| Compound | Space group | Functional | Result | measured |
|---|---|---|---|---|
| rubidium niobate | Imma | r2SCAN+rVV10 | volume 21 Å³ per atom | RbNbO3 (P-1): volume = 17.24 Å³/atom (diffraction) |
| tungsten manganese iron phosphide WMn₂FeP₄ | Cc | DFT-r2SCAN | formation energy -0.4 eV per atom | - |
| Mg₂P₄SiSn | Pm | r2SCANh | theoretical band gap 1.3 eV | - |
| scandium magnesium boride ScMgB | P6₃/mmc | DFT-r2SCAN | theoretical band gap 0.0 eV | - |